Cs₂Sr₂PAs (No. 99), -2.25% biaxial strain in the (001) plane / rMS-RPBEl / volume: 41.6 Å³ per atom
Au4SeS (R-3m) / r²SCAN (remark: doubtful: it relaxed to a cell whose proportions differ from the given one's by over 8%) / volume: 19.3 Å³ per atom
NiIrCu₆ (No. 123) / GGA-PBEsol / volume: 11.6 Å³ per atom
AgIn4I5 (R-3m) / HSE / volume: 39.9 Å³ per atom
PdAl₃Bi₃ (No. 107) / HSE / volume: 22.5 Å³ per atom
Li₂Ba₇Pb₂P₁₂O₄₀ (No. 2) / r²SCAN / volume: 14.5 Å³ per atom [experimental value: volume = 14.33 Å³/atom (296 K, diffraction)]
MoAs₂ (No. 12) / PET-MAD-S 1.6 (machine-learned potential) / volume: 17.2 Å³ per atom [experimental value: MoAs2 (C2): volume = 16.77 Å³/atom (diffraction)]
FeIn₂S₄ (No. 82) / GGA-PBEsol / volume: 23.3 Å³ per atom
Zr₂Pt₂Se₇Te (No. 156) / rev-vdW-DF2 / volume: 23.7 Å³ per atom
MgBi₂O₆ (No. 162) / r²SCAN / volume: 12.9 Å³ per atom
BiIn₂YTe₆ (No. 8) / rev-vdW-DF2 / volume: 33.4 Å³ per atom
Zr₃Pt₃Ge₂Si (No. 189) / r2SCAN+rVV10 / volume: 16.7 Å³ per atom
C6H6S6 (P21/c), +1.6% uniaxial strain along [010] / PET-OMat-S+D3(BJ) (machine-learned potential) / volume: 13.0 Å³ per atom [experimental value: unstrained C6H6S6 (P21/c): volume = 13.81 Å³/atom (293 K, diffraction)]
Mg₄Sn₃S₇ (No. 44), at 2 GPa / r2SCANh / volume: 20.3 Å³ per atom
cubic SrVO₃ / r²SCAN / volume: 11.2 Å³ per atom [experimental value: volume = 11.32 Å³/atom (diffraction)]
C40 TiSi₂ (No. 180) / PET-OMAD-S (machine-learned potential) / volume: 13.8 Å³ per atom [experimental value: TiSi2 (Fddd): volume = 14.14 Å³/atom (diffraction)]
Be₂Hf (No. 191) / GGA-PBEsol / volume: 12.8 Å³ per atom
kesterite-type Cu₂ZnSnS₄, +0.8% biaxial strain in the (110) plane / BEEF-vdW / volume: 21.1 Å³ per atom [experimental value: unstrained Cu2ZnSnS4 (I-4): volume = 20.02 Å³/atom (293 K, diffraction)]
WTeO₆ (No. 65), -1.6% biaxial strain in the (100) plane / GGA-PBEsol / volume: 14.2 Å³ per atom
BaSr2Ti3O9 (P-3m1), +1.6% biaxial strain in the (0001) plane / r²SCAN / volume: 12.5 Å³ per atom
NiAgCu₁₂Ge₂ (No. 44), -2.4% biaxial strain in the (001) plane / PET-OMat-S (machine-learned potential) / volume: 12.3 Å³ per atom
Ge6SSe3Te2 (P3m1), +3% biaxial strain in the (0001) plane / PET-MAD-S 1.6 (machine-learned potential) / volume: 25.0 Å³ per atom
Ti₂NbCu₁₂ (No. 87) / HSE / volume: 12.8 Å³ per atom
Sn₂PtS₃Se₃ (No. 156), +0.8% biaxial strain in the (0001) plane / MACE-MPA-0+D3(BJ) (machine-learned potential) / volume: 22.8 Å³ per atom
Co₂Ga₃ (No. 164) / r²SCAN / volume: 13.3 Å³ per atom
Fe₃Pd₃Mn₂ (No. 47) / GGA-PBEsol (remark: not the ground state) / volume: 13.3 Å³ per atom
Pd5AuCu8 (Amm2) / MACE-MPA-0 (machine-learned potential) (remark: doubtful: it relaxed to a cell whose proportions differ from the given one's by over 8%) / volume: 13.7 Å³ per atom
Co₃Al₂Se₆ (No. 146) / HSE / volume: 24.2 Å³ per atom
Mg2HgZnS4 (Cm), -3% biaxial strain in the (010) plane / HSE / volume: 22.0 Å³ per atom
Ba₂Cu₄Sn₃Bi (No. 115), +2% biaxial strain in the (100) plane / HISS / volume: 24.9 Å³ per atom
LaLu₅Ru₄Ni₂ (No. 139) / r²SCAN / volume: 18.6 Å³ per atom
Fe₃Ag₅CoNi (No. 6) / GGA-PBEsol / volume: 14.0 Å³ per atom